Q: What does DFT-PBEsol give for TaNbN2 (P-3m1)?
A: The ΔE_f is -1.32 eV per atom.

Task: estimate the PW91 result for stishovite (SiO2).
Answer: theoretical energy band gap 5.05 eV
In experiments on it, the optical gap is 8.75 eV (single crystal, 290 K, optical absorption threshold).

Task: estimate the TPSS result for a sheet of GeSb2Te4 (two layers, turned 180°, Te over Sb) (remark: doubtful).
Answer: ionization potential 4.17 eV

Q: What does DFT-PBEsol give for Mg3Zn3S4Se2 (#146) (superlattice with 2/2 periodicity)?
A: The volume is 21.9 Å3/atom.

Task: estimate the HSE06+D3(BJ) result for a two-dimensional (2D) nanosheet of ordered In0.5Ga0.5S (bilayer, 180° twist, S on top of S).
Answer: theoretical direct gap E_g,dir 2.513 eV

Q: What does DFT-PBEsol give for MnCoSi (P63/mmc)?
A: The volume is 10.9 Å3/atom.
In experiments on MnCoSi (Pnma), the volume is 12.27 Å³/atom (diffraction).

Q: What does DFT-PBE give for TiNiGe half-Heusler?
A: The volume is 15.2 Å3/atom.

Q: What does SevenNet-l3i5 (machine-learned potential) give for GeZrO4 (#7)?
A: The volume is 11.0 Å3/atom.
As measured, GeZrO4 (I41/a) has a volume of 10.41 Å³/atom (diffraction).

Task: estimate the PET-OMat-S (machine-learned potential) result for CuRuRhNiAl4 (#25) (superlattice with 1/1 periodicity).
Answer: ΔE_f -0.67 eV per atom

Task: estimate the DFT-PBE result for NaBiSe2 (#156).
Answer: ΔE_f -0.61 eV per atom

Q: What does DFT-PBE give for Ta2Nb2CN2 (Pmm2) (2 + 2 superlattice) (remark: doubtful: the k-mesh, or the interpolation on it, may be too coarse)?
A: The electronic DOS in a window of about ±0.4 eV centered on the Fermi energy is 0.413 states/eV per atom.

Q: What does PBE+D3(BJ) give for a sheet of Sb2Se2Te (two layers, parallel, Se over Te)?
A: The binding energy per unit area between the two layers is 0.247 J m-2.